Simulation summary

Task: estimate the PET-OMat-S (machine-learned potential) result for CoPt3Al4 (space group R3, No. 146) (P = 4.5 GPa).
Answer: lowest zone-center optical phonon frequency (negative if imaginary) 97.59 cm-1

Task: estimate the DFT (r2SCAN) result for YPd2As2 (space group P-3m1) (on the lattice of YCu2As2).
Answer: product of resistivity and electron mean free path along the c direction 12.56 10⁻¹⁶ Ω m²

Q: What does hybrid DFT (HSE06) give for Cu3AsS2Se2 (space group C2, No. 5)?
A: The ΔEf is -0.27 eV/atom.

Q: What does MACE-MPA-0 (machine-learned potential) give for YAuC2 (space group Amm2)?
A: The average volume per atom is 14.6 Å³/atom.

Task: estimate the hybrid DFT (HSE06) result for SnSe2 (space group Fdd2) (remark: doubtful: it includes the strain energy of another functional's geometry).
Answer: ΔEf -0.38 eV/atom
In the lab, SnSe2 (P-3m1) shows a formation enthalpy of -124.7 kJ/mol, or -0.4308 eV/atom (298 K).

Q: What does DFT-PBEsol give for LaCoH6 (space group R-3m)?
A: The bulk modulus B0 is 77 GPa.

Task: estimate the DFT (r2SCAN) result for Na4ZnAs2 (space group R-3m, No. 166) ((0001) in-plane biaxial strain of -1.6%).
Answer: E_strained − E_unstrained 2.473 meV per atom and mean in-plane stress (negative in compression) -0.958 GPa

Task: estimate the hybrid DFT (HSE06) result for TiIrGe (space group P-6m2, No. 187) (uniaxially strained by +1.5% along [0001], zero transverse strain).
Answer: calculated band-gap energy 0.00 eV
Experiment gives unstrained TiIrGe (Pnma) a band gap of 0 eV (a metal, no gap).

Task: estimate the DFT-PBEsol result for rutile molybdenum dioxide (space group P42/mnm, No. 136) (under +3.6% shear between [110] and [001]).
Answer: calculated band-gap energy 0.00 eV

Q: What does DFT (r2SCAN) give for YScInN3 (space group I4mm, No. 107) (biaxially strained by +1.6% in the (001) plane, cell otherwise fixed)?
A: The E_strained − E_unstrained is 7.831 meV per atom and the mean in-plane stress (negative in compression) is 6.103 GPa.

Task: estimate the PET-MAD-S 1.6+D3(BJ) (machine-learned potential) result for MgCdSSe (space group P3m1, No. 156) ((0001) in-plane biaxial strain of +1%).
Answer: average volume per atom 25.6 Å³/atom

Task: estimate the DFT-PBEsol result for La2Cu2GeSn (space group P-6m2, No. 187).
Answer: bulk modulus B0 79 GPa